Calculated properties

Formula; Symmetry; Case; Method; Remark; Result; measured
hexagonal CoSnTi; P6₃/mmc; under biaxial strain of +0.5% in the (10-10) plane; PBE; -; "density of states within about 0.2 eV of the Fermi energy 0.900 states/eV per atom; strain energy 0.325 meV per atom; average in-plane normal stress (+ tensile, − compressive) 0.872 GPa"; -
tetragonal ferric niobate (FeNbO₄); I-4m2; -; TPSS; "not the ground state; doubtful"; "density of states within about 0.2 eV of the Fermi energy 0.119 states/eV per atom; spin polarisation near the Fermi level -14.62 %"; -
zinc-blende mercury(II) selenide; -; -; r2SCAN; -; "mass density 7.817 g/cm³; average nearest-neighbor distance ⟨d_NN⟩ 2.682 Å; a-axis lattice constant 6.193 Å; ⟨d_NN⟩ (Se site, 4-fold coordination) 2.682 Å"; density = 8.26 g/cm³ (tiemannite, given as specific gravity of mineral), a = 6.085 Å (tiemannite, synthetic, X-ray diffraction)
hexagonal GaSnZr₆; P-6m2; under biaxial strain of -3% in the (0001) plane; PBE; -; "strain energy 28.36 meV per atom; average in-plane normal stress (+ tensile, − compressive) -7.133 GPa"; -
rhombohedral PbSeTe₄Zn₄; R3m; -; MACE-MPA-0 (machine-learned potential); -; cell volume per atom 31 A^3/atom; -
In4GaAlP6; Cm; -; PBE+D3(BJ); -; electron band mass 0.09 m_0; -
anti-PbCl2-type dirubidium sulfide; -; -; WC; doubtful: it includes the strain energy of another functional's geometry; energy difference ΔE with respect to the Fm-3m phase 20.08 meV per atom; -
diamond (carbon); -; -; rSCAN; doubtful: it includes the strain energy of another functional's geometry; energy difference ΔE with respect to the R-3 phase -863.2 meV per atom; -
GaTaO4; I41/amd; -; MACE-MPA-0 (machine-learned potential); -; cell volume per atom 11 A^3/atom; -
rhombohedral ordered CdS₀.₆Se₀.₄; R3m; -; PET-OMat-S (machine-learned potential); -; formation enthalpy -0.6 eV atom⁻¹; -
tetragonal Hf₂O₈SiZr; I-4m2; -; PBEsol; -; cell volume per atom 12 A^3/atom; -
orthorhombic ordered Cd₀.₁Zn₀.₉; Amm2; under biaxial strain of -1.5% in the (001) plane; SevenNet-0 (machine-learned potential); doubtful: it relaxed to a cell whose proportions differ from the given one's by over 8%; "strain energy 1.024 meV per atom; average in-plane normal stress (+ tensile, − compressive) -0.705 GPa"; -
Sb4S3Te3; C2/m; +2% biaxial strain in the (001) plane; PBE+D3(BJ); -; cell volume per atom 29 A^3/atom; -
monoclinic Pb₃SeTe₂; C2/m; -; SCAN; -; cell volume per atom 33 A^3/atom; -
trigonal Ga₂NP; P-3m1; under 4.5 GPa pressure; rev-vdW-DF2; -; density of states within about 0.2 eV of the Fermi energy 0.259 states/eV per atom; -
CuSbS2; Pnma; -0.5% uniaxial strain along [001]; RPBE; -; cell volume per atom 22 A^3/atom; unstrained CuSbS2 (Pnma): volume = 20.70 Å³/atom (diffraction)
trigonal ordered ZnS₀.₅Se₀.₅; P3m1; under biaxial strain of +4.5% in the (0001) plane; PBEsol; doubtful; "orientationally averaged electronic relative permittivity ε_r,∞ 6.898; directionally averaged long-wavelength refractive index 2.626"; -
tetragonal CNNbZr; P4/mmm; under biaxial strain of +3.6% in the (001) plane; LDA; -; "density of states within about 0.2 eV of the Fermi energy 0.380 states/eV per atom; avg. Fermi velocity v_F 7.561 10⁵ m/s"; -
tetragonal GeS₄SbY; I-4m2; under 1 GPa pressure; PBEsol; -; cell volume per atom 22 A^3/atom; -
K2TaAsO6; Fm-3m; -; PBEsol; without LO-TO splitting; highest optical phonon frequency at Γ 860 cm^-1; -
cubic magnesium monoxide (MgO); Pm-3n; under biaxial strain of -3% in the (001) plane; PBE; without LO-TO splitting; highest optical phonon frequency at Γ 727 cm^-1; unstrained MgO (rocksalt, Fm-3m): highest zone-centre phonon = 401 cm⁻¹ (powder, IR absorption)
ordered W₀.₂₅Mo₀.₇₅S₂; -; nanosheet, uniaxial strain of +1.5% parallel to the shortest primitive vector; PBEsol; -; E_vac − E_VBM 5.9 eV; -
monoclinic Al₄AsB₄N₇; Pm; -; LDA; -; density of states within about 0.4 eV of the Fermi energy 0.058 states/eV per atom; -
tetragonal As₂Mg₄P₂Pb; P4/mmm; -; r2SCAN; -; formation enthalpy -0.3 eV atom⁻¹; -